Relaxed structures from a DFT study of interstitial Pt in MoSi2 (P6222)

They can include metastable forms and reference structures, such as a clean host or a free molecule. Learned potentials proposed many of the starting structures, and made any amorphous part.

A periodic cell (Mo24PtSi48, charge -4), relaxed in HSE06:
73
Lattice="0 -7.9397 -6.5772 0 -7.9397 6.5772 -9.1679 0 -6.5772" pbc="T T T"
Pt -9.038 -7.981 -12.013
Si -7.559 -8.72 -10.563
Si -5.749 -8.621 -8.791
Si -8.052 -7.263 -8.68
Mo -5.678 -5.943 -8.716
Si -7.949 -4.571 -8.717
Mo -8.071 -9.886 -8.534
Si -8.942 -14.272 -6.855
Mo -2.364 -8.016 -6.665
Mo -9.153 -11.921 -6.563
Mo -4.58 -11.909 -6.554
Si -4.607 -9.23 -6.6
Si -9.156 -6.619 -6.55
Si -4.561 -6.649 -6.598
Si -6.846 -5.257 -6.561
Mo -9.156 -3.975 -6.593
Mo -4.543 -4.017 -6.578
Si -6.85 -2.609 -6.625
Si -6.785 -13.282 -6.52
Si -6.848 -10.648 -6.523
Mo -6.876 -7.903 -6.514
Mo -5.561 -1.924 -4.603
Si -5.74 -15.173 -4.49
Si -7.972 -11.289 -4.357
Si -3.428 -11.276 -4.356
Mo -5.69 -9.919 -4.389
Si -8.029 -8.579 -4.4
Si -3.462 -8.638 -4.391
Si -5.672 -7.26 -4.408
Mo -3.413 -5.954 -4.41
Mo -8.028 -5.904 -4.383
Si -1.101 -4.666 -4.379
Si -5.762 -4.524 -4.416
Si -3.38 -3.33 -4.416
Si -7.994 -3.222 -4.379
Si -5.746 -12.57 -4.33
Mo -1.215 -10 -4.27
Mo -7.937 -13.767 -4.143
Si -1.429 -7.244 -4.099
Mo -8.006 -9.945 -2.284
Si -5.63 -8.586 -2.262
Si -8.008 -7.293 -2.282
Mo -5.65 -5.879 -2.302
Si -3.512 -15.243 -2.215
Mo -1.162 -13.888 -2.242
Si -3.414 -12.597 -2.176
Si -5.715 -11.255 -2.169
Si -1.189 -11.276 -2.153
Mo -3.43 -9.945 -2.172
Si -3.438 -7.267 -2.174
Si -7.923 -4.556 -2.198
Si -3.447 -4.601 -2.2
Si -1.205 -3.339 -2.234
Si -5.736 -3.248 -2.223
Mo -3.494 -2.009 -2.229
Si -1.108 -8.613 -2.124
Mo -1.205 -5.91 -2.096
Mo -6.687 -7.878 -0.269
Si -0.186 -1.609 -0.326
Si -4.516 -9.174 -0.086
Si -2.25 -13.261 0.006
Si -2.286 -10.638 0.012
Mo -2.255 -7.912 0.011
Si -4.563 -6.618 -0.041
Si -2.314 -5.247 0.026
Si -2.356 -2.677 -0.003
Si -0.028 -9.188 0.063
Si -3.445 -8.557 2.148
Mo -1.151 -9.916 2.183
Si -1.133 -7.255 2.17
Mo -3.442 -5.94 2.175
Si -1.164 -4.59 2.216
Si -1.154 -8.544 4.309

A periodic cell (Mo24PtSi48, charge -1, net moment 1 μB), relaxed in HSE06 with forces of up to 0.34 eV/Å left:
73
Lattice="0 -7.9397 -6.5772 0 -7.9397 6.5772 -9.1679 0 -6.5772" pbc="T T T"
Si -8.035 -8.573 -10.976
Si -6.092 -8.581 -9.062
Mo -5.835 -5.873 -8.84
Si -7.999 -4.598 -8.793
Mo -8.04 -9.917 -8.746
Si -8.1 -7.232 -8.744
Pt -4.555 -7.93 -7.671
Si -9.134 -14.595 -6.555
Si -6.873 -13.183 -6.572
Mo -9.146 -11.9 -6.584
Si -6.837 -10.549 -6.57
Si -9.162 -9.227 -6.554
Si -6.957 -5.248 -6.578
Mo -9.149 -3.97 -6.575
Si -6.863 -2.675 -6.583
Mo -4.565 -11.922 -6.545
Mo -2.157 -8.017 -6.47
Mo -6.977 -7.867 -6.468
Mo -4.564 -3.952 -6.54
Si -9.13 -1.308 -6.545
Si -4.351 -9.56 -6.253
Si -4.788 -6.314 -6.247
Mo -5.75 -1.998 -4.457
Si -5.681 -15.177 -4.428
Mo -8.042 -13.865 -4.406
Si -5.772 -12.542 -4.38
Si -8.003 -11.238 -4.399
Si -8.056 -8.586 -4.359
Si -1.081 -7.289 -4.363
Si -1.131 -4.634 -4.398
Si -8.016 -3.324 -4.368
Si -3.363 -3.333 -4.378
Si -3.368 -11.295 -4.332
Mo -1.091 -9.961 -4.34
Mo -5.733 -9.94 -4.31
Si -3.386 -8.563 -4.305
Si -5.748 -7.317 -4.302
Mo -8.043 -5.916 -4.34
Mo -3.405 -5.933 -4.311
Si -5.767 -4.586 -4.328
Si -3.024 -15.235 -2.495
Mo -3.302 -2.065 -2.265
Mo -1.071 -13.908 -2.151
Si -3.447 -12.631 -2.165
Si -5.757 -11.275 -2.185
Si -1.19 -11.296 -2.171
Mo -8.011 -9.919 -2.171
Mo -3.433 -9.939 -2.17
Si -5.69 -8.593 -2.153
Si -1.112 -8.607 -2.167
Si -8.021 -7.276 -2.165
Si -3.447 -7.29 -2.157
Mo -1.124 -5.964 -2.172
Mo -5.707 -5.944 -2.167
Si -7.945 -4.587 -2.172
Si -3.377 -4.604 -2.184
Si -5.688 -3.254 -2.164
Si -1.139 -3.341 -2.216
Si -2.292 -13.269 0.007
Si -2.258 -10.63 0.005
Si -4.579 -9.232 -0.007
Mo -2.281 -7.956 0.003
Mo -6.847 -7.927 0.006
Si -4.556 -6.652 -0.01
Si -0.003 -6.635 0.032
Si -2.269 -5.263 -0.007
Si -2.178 -2.689 0.004
Mo -3.408 -5.947 2.103
Mo -1.096 -9.945 2.175
Si -3.459 -8.637 2.152
Si -1.107 -7.302 2.181
Si -1.124 -4.619 2.214
Si -1.032 -8.647 4.416

A periodic cell (Mo24PtSi48, charge +1, net moment 1 μB), relaxed in HSE06 with forces of up to 0.23 eV/Å left:
73
Lattice="0 -7.9397 -6.5772 0 -7.9397 6.5772 -9.1679 0 -6.5772" pbc="T T T"
Si -8.065 -8.599 -10.957
Mo -8.027 -9.932 -8.77
Si -8.003 -4.609 -8.771
Si -8.053 -7.298 -8.746
Mo -5.731 -5.955 -8.679
Si -5.702 -8.672 -8.643
Si -7.351 -13.273 -6.939
Si -6.851 -10.639 -6.556
Si -9.146 -9.259 -6.561
Si -4.569 -9.269 -6.571
Mo -2.306 -7.948 -6.563
Si -9.149 -6.659 -6.569
Si -4.57 -6.648 -6.563
Si -6.89 -5.261 -6.562
Mo -9.153 -3.961 -6.562
Si -6.89 -2.642 -6.571
Mo -6.873 -7.958 -6.55
Mo -4.586 -3.95 -6.55
Pt -5.729 -13.894 -5.683
Si -8.022 -11.281 -4.398
Si -3.394 -11.25 -4.38
Mo -5.728 -9.911 -4.356
Mo -1.147 -9.925 -4.379
Si -8.046 -8.611 -4.379
Si -3.458 -8.635 -4.433
Si -5.723 -7.289 -4.381
Si -1.145 -7.293 -4.357
Mo -8.027 -5.963 -4.391
Mo -3.434 -5.947 -4.392
Si -5.737 -4.62 -4.378
Si -1.162 -4.633 -4.362
Si -8.002 -3.276 -4.434
Si -3.414 -3.299 -4.38
Mo -5.734 -1.997 -4.357
Mo -8.112 -13.928 -4.316
Si -5.768 -15.421 -4.093
Si -5.693 -12.367 -4.093
Si -3.357 -7.368 -2.369
Si -8.111 -4.542 -2.367
Si -3.462 -15.241 -2.195
Mo -1.136 -13.89 -2.163
Si -3.411 -12.555 -2.17
Si -1.212 -11.24 -2.176
Mo -8.06 -9.958 -2.229
Mo -3.435 -9.92 -2.192
Si -5.696 -8.578 -2.169
Si -1.084 -8.611 -2.175
Si -8.094 -7.319 -2.209
Mo -5.731 -5.956 -2.227
Mo -1.159 -5.96 -2.162
Si -3.372 -4.594 -2.208
Si -5.769 -3.333 -2.168
Si -1.154 -3.308 -2.207
Mo -3.404 -1.954 -2.228
Si -5.762 -11.179 -2.066
Si -4.108 -6.579 -0.358
Mo -6.988 -8.065 -0.074
Mo -4.471 -3.844 -0.07
Si -0.088 -14.674 0.031
Si -2.309 -13.191 0.008
Mo -0.047 -11.881 0
Si -2.312 -10.591 0.017
Si -4.606 -9.21 0.02
Mo -2.242 -7.969 0.001
Si -2.203 -5.177 0.031
Si -2.274 -2.632 -0.02
Si -0.017 -1.338 -0.021
Mo -1.147 -9.924 2.173
Si -3.439 -8.569 2.18
Si -1.131 -7.277 2.214
Si -1.148 -4.618 2.223
Mo -3.35 -5.923 2.26
Si -1.142 -8.603 4.371

A periodic cell (Mo24PtSi48), relaxed in DD-RSH-CAM with forces of up to 0.18 eV/Å left:
73
Lattice="0 -7.9397 -6.5772 0 -7.9397 6.5772 -9.1679 0 -6.5772" pbc="T T T"
Si -8.045 -8.676 -11.016
Si -7.636 -7.333 -9.074
Mo -7.903 -10.018 -8.847
Si -5.63 -8.669 -8.753
Mo -5.693 -5.974 -8.772
Si -8.041 -4.7 -8.747
Si -9.148 -14.608 -6.599
Si -6.866 -13.23 -6.59
Mo -9.161 -11.962 -6.551
Si -6.772 -10.658 -6.583
Si -4.56 -9.27 -6.559
Mo -2.278 -7.95 -6.58
Si -4.566 -6.675 -6.57
Si -6.89 -5.348 -6.585
Mo -9.161 -3.948 -6.552
Si -6.853 -2.706 -6.585
Mo -6.751 -8.032 -6.485
Si -8.937 -9.594 -6.257
Si -5.694 -15.261 -4.409
Mo -7.994 -13.894 -4.442
Si -5.717 -12.572 -4.379
Si -3.443 -11.278 -4.38
Mo -1.17 -9.956 -4.442
Si -3.469 -8.591 -4.41
Si -5.681 -7.305 -4.375
Si -1.116 -7.234 -4.444
Mo -3.47 -5.948 -4.422
Si -5.726 -4.654 -4.411
Si -1.205 -4.617 -4.385
Si -7.956 -3.355 -4.387
Si -3.434 -3.317 -4.414
Mo -5.695 -2.02 -4.422
Si -7.972 -11.303 -4.336
Mo -5.695 -9.974 -4.348
Si -7.984 -8.577 -4.313
Mo -8 -5.951 -4.326
Si -1.53 -8.577 -2.503
Mo -1.263 -5.901 -2.269
Si -3.448 -15.233 -2.179
Mo -1.137 -13.898 -2.181
Si -3.376 -12.548 -2.187
Si -5.786 -11.306 -2.186
Si -1.123 -11.214 -2.17
Mo -8.027 -9.956 -2.179
Mo -3.467 -9.94 -2.196
Si -5.715 -8.622 -2.177
Si -8.042 -7.303 -2.168
Si -3.535 -7.245 -2.175
Mo -5.724 -5.979 -2.187
Si -7.978 -4.627 -2.193
Si -3.433 -4.617 -2.228
Si -5.731 -3.358 -2.23
Si -1.187 -3.348 -2.194
Mo -3.441 -1.998 -2.186
Pt -0.001 -7.96 -1.092
Si -2.303 -13.206 -0.008
Mo -4.578 -11.926 -0.03
Si -2.264 -10.564 -0.007
Si -4.59 -9.24 0.009
Mo -6.877 -7.962 -0.001
Si -4.597 -6.644 0.021
Si -2.383 -5.257 -0.006
Mo -4.577 -3.988 -0.005
Si -2.29 -2.684 -0.012
Si -0.009 -1.305 -0.021
Mo -2.405 -7.887 0.092
Si -0.214 -6.32 0.316
Mo -1.162 -9.96 2.249
Si -3.48 -8.606 2.205
Mo -3.467 -5.934 2.23
Si -1.188 -4.609 2.24
Si -1.176 -7.333 2.261
Si -1.122 -8.611 4.409

A periodic cell (Mo24PtSi48, charge -2), relaxed in DD-RSH-CAM with forces of up to 0.16 eV/Å left:
73
Lattice="0 -7.9397 -6.5772 0 -7.9397 6.5772 -9.1679 0 -6.5772" pbc="T T T"
Si -8.065 -8.623 -11.009
Si -7.569 -7.213 -9.135
Mo -7.909 -10.013 -8.863
Si -8.019 -4.73 -8.766
Si -5.629 -8.634 -8.733
Mo -5.575 -6.016 -8.59
Pt -9.107 -7.909 -7.721
Si -6.877 -13.215 -6.614
Si -6.781 -10.64 -6.573
Si -4.559 -9.291 -6.551
Mo -2.277 -7.976 -6.58
Si -6.879 -5.338 -6.555
Si -6.853 -2.689 -6.583
Si -4.532 -6.696 -6.529
Mo -9.157 -3.961 -6.548
Mo -6.737 -8.053 -6.449
Si -8.955 -9.556 -6.292
Mo -8.092 -13.947 -4.595
Mo -1.185 -9.972 -4.461
Si -1.128 -7.264 -4.455
Si -5.758 -15.209 -4.367
Si -7.975 -11.336 -4.36
Si -3.46 -11.292 -4.376
Si -3.461 -8.605 -4.404
Si -5.676 -7.309 -4.36
Mo -3.464 -5.945 -4.415
Si -5.724 -4.636 -4.402
Si -1.203 -4.618 -4.414
Si -7.958 -3.336 -4.392
Si -3.43 -3.3 -4.4
Mo -5.706 -1.997 -4.399
Si -5.751 -12.627 -4.343
Mo -5.689 -9.996 -4.333
Si -7.989 -8.594 -4.319
Mo -7.999 -5.95 -4.318
Si -1.501 -8.601 -2.497
Mo -1.26 -5.885 -2.285
Si -3.434 -15.25 -2.161
Mo -1.146 -13.905 -2.187
Si -3.379 -12.55 -2.17
Si -5.782 -11.339 -2.165
Si -1.128 -11.207 -2.184
Mo -8.034 -9.971 -2.194
Mo -3.462 -9.936 -2.189
Si -5.705 -8.632 -2.174
Si -8.044 -7.314 -2.175
Si -3.524 -7.253 -2.176
Mo -5.721 -5.976 -2.189
Si -7.98 -4.607 -2.199
Si -3.432 -4.616 -2.225
Si -1.175 -3.352 -2.206
Si -5.74 -3.344 -2.222
Mo -3.437 -2.007 -2.185
Si -0.019 -14.622 -0.058
Si -2.305 -13.19 -0.007
Mo -4.562 -11.866 0.014
Mo -0.006 -11.913 -0.006
Si -2.267 -10.561 -0.006
Si -4.594 -9.248 0.021
Mo -6.885 -7.982 -0.031
Si -4.607 -6.66 0.028
Si -2.388 -5.271 -0.01
Mo -4.582 -3.995 -0.008
Si -2.293 -2.701 -0.02
Si -0.007 -1.322 -0.019
Mo -2.394 -7.883 0.086
Si -0.209 -6.325 0.32
Mo -1.163 -9.95 2.237
Si -3.498 -8.591 2.209
Mo -3.485 -5.939 2.226
Si -1.197 -4.608 2.236
Si -1.178 -7.34 2.26
Si -1.121 -8.627 4.407

A periodic cell (Mo24PtSi48, charge -3, net moment 1 μB), relaxed in DD-RSH-CAM with forces of up to 0.14 eV/Å left:
73
Lattice="0 -7.9397 -6.5772 0 -7.9397 6.5772 -9.1679 0 -6.5772" pbc="T T T"
Si -8.028 -8.588 -10.97
Si -6.06 -8.597 -9.065
Mo -5.821 -5.858 -8.871
Mo -8.029 -9.917 -8.755
Si -7.996 -4.599 -8.796
Si -8.078 -7.229 -8.733
Pt -4.508 -7.887 -7.71
Si -6.875 -13.173 -6.571
Mo -4.575 -11.897 -6.573
Si -6.837 -10.542 -6.569
Si -6.962 -5.269 -6.586
Mo -9.154 -3.981 -6.576
Si -6.864 -2.687 -6.594
Si -9.099 -14.63 -6.511
Mo -9.132 -11.844 -6.549
Si -9.166 -9.229 -6.542
Mo -6.975 -7.872 -6.461
Mo -4.561 -3.942 -6.537
Si -9.132 -1.334 -6.542
Mo -2.127 -8.036 -6.423
Si -4.358 -9.54 -6.285
Si -4.777 -6.305 -6.245
Mo -5.768 -2.021 -4.457
Si -5.7 -15.185 -4.445
Mo -8.037 -13.87 -4.406
Si -5.769 -12.536 -4.406
Si -8.002 -11.221 -4.385
Si -8.075 -8.575 -4.352
Si -1.127 -4.618 -4.389
Si -8.031 -3.338 -4.368
Si -3.366 -3.324 -4.384
Si -3.374 -11.316 -4.35
Mo -1.087 -9.98 -4.321
Mo -5.726 -9.936 -4.324
Si -3.396 -8.576 -4.307
Si -5.743 -7.326 -4.301
Si -1.077 -7.288 -4.345
Mo -8.063 -5.924 -4.338
Mo -3.404 -5.928 -4.3
Si -5.774 -4.594 -4.33
Si -2.981 -15.101 -2.553
Mo -3.325 -2.069 -2.291
Si -3.415 -12.645 -2.18
Si -5.747 -11.277 -2.195
Si -1.182 -11.322 -2.153
Mo -3.426 -9.951 -2.179
Mo -8.01 -9.938 -2.173
Si -5.693 -8.613 -2.159
Si -1.102 -8.615 -2.164
Si -3.444 -7.296 -2.166
Mo -1.12 -5.955 -2.18
Mo -5.725 -5.949 -2.172
Si -7.953 -4.594 -2.157
Si -3.385 -4.589 -2.189
Si -5.7 -3.255 -2.175
Si -1.145 -3.326 -2.215
Si -8.008 -7.297 -2.147
Mo -0.973 -13.941 -1.988
Si -4.589 -6.675 -0.05
Si -2.279 -13.263 0.04
Si -2.258 -10.611 0.008
Si -4.581 -9.241 -0.006
Mo -6.841 -7.956 0.008
Mo -2.288 -7.97 -0.023
Si -0.009 -6.648 0.042
Si -2.277 -5.255 -0.035
Si -2.183 -2.673 0.003
Mo -3.492 -5.983 1.98
Mo -1.116 -9.916 2.189
Si -3.466 -8.603 2.158
Si -1.171 -7.247 2.228
Si -1.153 -4.67 2.244
Si -1.052 -8.615 4.438

A periodic cell (Mo24PtSi48, charge +2), relaxed in DD-RSH-CAM with forces of up to 0.15 eV/Å left:
73
Lattice="0 -7.9397 -6.5772 0 -7.9397 6.5772 -9.1679 0 -6.5772" pbc="T T T"
Si -8.061 -8.604 -10.957
Mo -8.03 -9.928 -8.768
Si -7.999 -4.611 -8.77
Si -8.055 -7.3 -8.745
Mo -5.731 -5.956 -8.678
Si -5.697 -8.667 -8.643
Si -7.367 -13.266 -6.946
Si -6.851 -10.637 -6.555
Si -9.147 -9.258 -6.561
Si -4.573 -9.268 -6.569
Mo -2.306 -7.948 -6.564
Si -9.149 -6.655 -6.567
Si -4.567 -6.647 -6.56
Si -6.892 -5.263 -6.56
Mo -9.153 -3.961 -6.565
Mo -4.588 -3.954 -6.55
Si -6.884 -2.643 -6.569
Mo -6.871 -7.955 -6.55
Pt -5.73 -13.895 -5.713
Si -8.026 -11.282 -4.396
Si -3.399 -11.244 -4.38
Mo -5.731 -9.914 -4.351
Mo -1.147 -9.925 -4.382
Si -8.042 -8.615 -4.379
Si -3.457 -8.638 -4.434
Si -5.73 -7.291 -4.377
Si -1.146 -7.293 -4.357
Mo -8.023 -5.965 -4.388
Mo -3.438 -5.943 -4.39
Si -5.73 -4.618 -4.373
Si -1.162 -4.634 -4.362
Si -8.004 -3.273 -4.436
Si -3.418 -3.295 -4.38
Mo -5.73 -1.994 -4.35
Mo -8.102 -13.934 -4.317
Si -5.778 -15.41 -4.096
Si -5.686 -12.377 -4.096
Si -3.354 -7.37 -2.376
Si -8.116 -4.54 -2.375
Si -3.465 -15.238 -2.195
Mo -1.14 -13.889 -2.166
Si -3.41 -12.554 -2.169
Si -1.213 -11.237 -2.178
Mo -8.059 -9.954 -2.225
Mo -3.432 -9.924 -2.19
Si -5.691 -8.578 -2.164
Si -1.083 -8.615 -2.178
Si -8.097 -7.323 -2.208
Mo -5.731 -5.957 -2.213
Mo -1.157 -5.961 -2.166
Si -3.368 -4.59 -2.208
Si -5.775 -3.333 -2.164
Si -1.154 -3.307 -2.21
Mo -3.404 -1.958 -2.224
Si -5.766 -11.184 -2.067
Si -4.09 -6.584 -0.364
Mo -6.991 -8.068 -0.071
Mo -4.468 -3.842 -0.069
Si -0.094 -14.672 0.034
Si -2.309 -13.195 0.009
Mo -0.051 -11.876 0
Si -2.311 -10.593 0.017
Si -4.606 -9.213 0.021
Mo -2.237 -7.973 0.001
Si -2.196 -5.177 0.034
Si -2.269 -2.632 -0.019
Si -0.022 -1.339 -0.019
Mo -1.147 -9.924 2.173
Si -3.436 -8.568 2.182
Si -1.13 -7.276 2.214
Si -1.147 -4.617 2.223
Mo -3.359 -5.918 2.258
Si -1.142 -8.606 4.369

A periodic cell (Mo24PtSi48, charge -4), relaxed in DD-RSH-CAM:
73
Lattice="0 -7.9397 -6.5772 0 -7.9397 6.5772 -9.1679 0 -6.5772" pbc="T T T"
Pt -9.045 -7.985 -12.009
Si -7.559 -8.725 -10.569
Si -5.749 -8.621 -8.79
Si -8.054 -7.258 -8.694
Mo -5.681 -5.947 -8.726
Si -7.954 -4.577 -8.726
Mo -8.066 -9.89 -8.537
Si -8.956 -14.268 -6.846
Mo -2.366 -8.006 -6.674
Mo -9.158 -11.915 -6.558
Mo -4.577 -11.905 -6.556
Si -4.605 -9.228 -6.604
Si -9.153 -6.618 -6.555
Si -4.566 -6.646 -6.601
Si -6.849 -5.258 -6.565
Mo -9.151 -3.979 -6.595
Mo -4.543 -4.02 -6.582
Si -6.853 -2.608 -6.619
Si -6.783 -13.265 -6.532
Si -6.843 -10.639 -6.526
Mo -6.875 -7.902 -6.519
Mo -5.56 -1.927 -4.6
Si -5.716 -15.176 -4.473
Si -7.975 -11.284 -4.362
Si -3.425 -11.274 -4.351
Mo -5.689 -9.918 -4.389
Si -8.024 -8.58 -4.398
Si -3.464 -8.645 -4.4
Si -5.68 -7.259 -4.406
Mo -3.423 -5.954 -4.41
Mo -8.023 -5.907 -4.384
Si -1.103 -4.669 -4.38
Si -5.758 -4.531 -4.414
Si -3.381 -3.333 -4.416
Si -7.997 -3.226 -4.377
Si -5.74 -12.566 -4.333
Mo -1.209 -10.006 -4.259
Mo -7.942 -13.766 -4.166
Si -1.443 -7.248 -4.098
Mo -8.002 -9.947 -2.281
Si -5.64 -8.589 -2.25
Si -8.006 -7.294 -2.269
Mo -5.661 -5.882 -2.288
Si -3.509 -15.238 -2.215
Mo -1.157 -13.884 -2.247
Si -3.411 -12.597 -2.176
Si -5.717 -11.255 -2.168
Si -1.183 -11.278 -2.15
Mo -3.432 -9.942 -2.168
Si -3.444 -7.273 -2.174
Si -7.934 -4.561 -2.198
Si -3.447 -4.602 -2.199
Si -1.205 -3.334 -2.233
Si -5.738 -3.248 -2.225
Mo -3.491 -2.009 -2.232
Si -1.107 -8.618 -2.124
Mo -1.206 -5.907 -2.101
Si -0.189 -1.615 -0.325
Mo -6.689 -7.875 -0.247
Si -4.516 -9.182 -0.08
Si -2.253 -13.264 0.004
Si -2.284 -10.636 0.013
Mo -2.252 -7.91 0.012
Si -4.557 -6.615 -0.038
Si -2.31 -5.247 0.024
Si -2.363 -2.668 0.007
Si -0.025 -9.19 0.062
Mo -1.15 -9.917 2.183
Si -3.437 -8.56 2.151
Si -1.13 -7.252 2.169
Mo -3.44 -5.935 2.177
Si -1.156 -4.589 2.214
Si -1.152 -8.541 4.305

A periodic cell (Mo24PtSi48, charge -1, net moment 1 μB), relaxed in DD-RSH-CAM with forces of up to 0.29 eV/Å left:
73
Lattice="0 -7.9397 -6.5772 0 -7.9397 6.5772 -9.1679 0 -6.5772" pbc="T T T"
Si -8.033 -8.574 -10.974
Si -6.097 -8.584 -9.064
Mo -5.834 -5.869 -8.841
Si -8 -4.599 -8.793
Mo -8.047 -9.92 -8.746
Si -8.099 -7.231 -8.741
Pt -4.556 -7.93 -7.671
Si -9.133 -14.593 -6.555
Si -6.873 -13.186 -6.573
Mo -9.146 -11.901 -6.582
Si -6.836 -10.549 -6.57
Si -9.164 -9.229 -6.554
Si -6.958 -5.249 -6.581
Mo -9.149 -3.97 -6.573
Si -6.863 -2.673 -6.583
Mo -4.565 -11.93 -6.544
Mo -2.153 -8.012 -6.469
Mo -6.98 -7.872 -6.466
Mo -4.564 -3.946 -6.541
Si -9.13 -1.308 -6.545
Si -4.35 -9.566 -6.252
Si -4.79 -6.309 -6.245
Mo -5.75 -2 -4.458
Si -5.68 -15.175 -4.428
Mo -8.038 -13.866 -4.406
Si -5.768 -12.541 -4.38
Si -8.004 -11.238 -4.399
Si -8.055 -8.589 -4.358
Si -1.081 -7.286 -4.361
Si -1.131 -4.635 -4.398
Si -8.016 -3.323 -4.368
Si -3.366 -3.334 -4.378
Si -3.368 -11.292 -4.332
Mo -1.091 -9.958 -4.341
Mo -5.733 -9.941 -4.311
Si -3.384 -8.562 -4.304
Si -5.75 -7.318 -4.301
Mo -8.043 -5.918 -4.342
Mo -3.406 -5.933 -4.311
Si -5.766 -4.587 -4.329
Si -3.02 -15.234 -2.495
Mo -3.303 -2.07 -2.265
Mo -1.069 -13.903 -2.155
Si -3.447 -12.631 -2.165
Si -5.755 -11.273 -2.184
Si -1.19 -11.294 -2.172
Mo -8.011 -9.92 -2.173
Mo -3.433 -9.938 -2.171
Si -5.691 -8.594 -2.153
Si -1.115 -8.607 -2.166
Si -8.019 -7.275 -2.165
Si -3.446 -7.289 -2.156
Mo -1.125 -5.963 -2.174
Mo -5.707 -5.944 -2.168
Si -7.945 -4.588 -2.173
Si -3.38 -4.606 -2.183
Si -5.688 -3.253 -2.165
Si -1.139 -3.341 -2.215
Si -2.293 -13.269 0.006
Si -2.258 -10.628 0.005
Si -4.579 -9.232 -0.007
Mo -2.28 -7.956 0.005
Mo -6.849 -7.927 0.008
Si -4.555 -6.652 -0.01
Si -0.002 -6.634 0.032
Si -2.268 -5.265 -0.007
Si -2.176 -2.688 0.001
Mo -3.405 -5.945 2.106
Mo -1.1 -9.944 2.175
Si -3.459 -8.64 2.152
Si -1.107 -7.302 2.182
Si -1.122 -4.618 2.212
Si -1.033 -8.649 4.419

A periodic cell (Mo24PtSi48, charge +1, net moment 1 μB), relaxed in DD-RSH-CAM with forces of up to 0.16 eV/Å left:
73
Lattice="0 -7.9397 -6.5772 0 -7.9397 6.5772 -9.1679 0 -6.5772" pbc="T T T"
Si -8.064 -8.597 -10.958
Mo -8.027 -9.931 -8.771
Si -8.003 -4.61 -8.77
Si -8.051 -7.297 -8.746
Mo -5.731 -5.955 -8.682
Si -5.702 -8.677 -8.641
Si -7.351 -13.272 -6.941
Si -6.851 -10.639 -6.557
Si -9.146 -9.261 -6.561
Si -4.569 -9.269 -6.57
Mo -2.305 -7.949 -6.565
Si -9.149 -6.657 -6.57
Si -4.569 -6.647 -6.564
Si -6.89 -5.262 -6.563
Mo -9.154 -3.961 -6.563
Si -6.889 -2.641 -6.57
Mo -6.872 -7.958 -6.549
Mo -4.587 -3.951 -6.549
Pt -5.73 -13.894 -5.677
Si -8.023 -11.28 -4.398
Si -3.395 -11.251 -4.381
Mo -5.729 -9.907 -4.356
Mo -1.147 -9.924 -4.38
Si -8.044 -8.61 -4.379
Si -3.457 -8.636 -4.434
Si -5.724 -7.287 -4.381
Si -1.147 -7.292 -4.357
Mo -8.028 -5.963 -4.394
Mo -3.433 -5.947 -4.396
Si -5.737 -4.622 -4.377
Si -1.161 -4.633 -4.362
Si -8.004 -3.275 -4.435
Si -3.416 -3.3 -4.379
Mo -5.733 -2.001 -4.357
Mo -8.112 -13.925 -4.314
Si -5.769 -15.427 -4.089
Si -5.692 -12.36 -4.089
Si -3.355 -7.369 -2.371
Si -8.113 -4.541 -2.369
Si -3.461 -15.241 -2.195
Mo -1.137 -13.89 -2.164
Si -3.413 -12.556 -2.169
Si -1.212 -11.24 -2.176
Mo -8.061 -9.956 -2.229
Mo -3.435 -9.921 -2.193
Si -5.697 -8.575 -2.169
Si -1.084 -8.612 -2.175
Si -8.091 -7.316 -2.209
Mo -5.732 -5.956 -2.229
Mo -1.159 -5.96 -2.163
Si -3.375 -4.597 -2.207
Si -5.768 -3.336 -2.168
Si -1.154 -3.309 -2.207
Mo -3.404 -1.956 -2.228
Si -5.761 -11.175 -2.064
Si -4.107 -6.581 -0.36
Mo -6.985 -8.068 -0.074
Mo -4.473 -3.842 -0.069
Si -0.086 -14.672 0.033
Si -2.309 -13.192 0.007
Mo -0.05 -11.878 0.002
Si -2.312 -10.589 0.017
Si -4.606 -9.21 0.02
Mo -2.238 -7.971 0.002
Si -2.204 -5.178 0.032
Si -2.273 -2.632 -0.02
Si -0.017 -1.339 -0.021
Mo -1.147 -9.924 2.174
Si -3.438 -8.57 2.181
Si -1.131 -7.277 2.214
Si -1.147 -4.619 2.223
Mo -3.35 -5.927 2.262
Si -1.142 -8.603 4.372
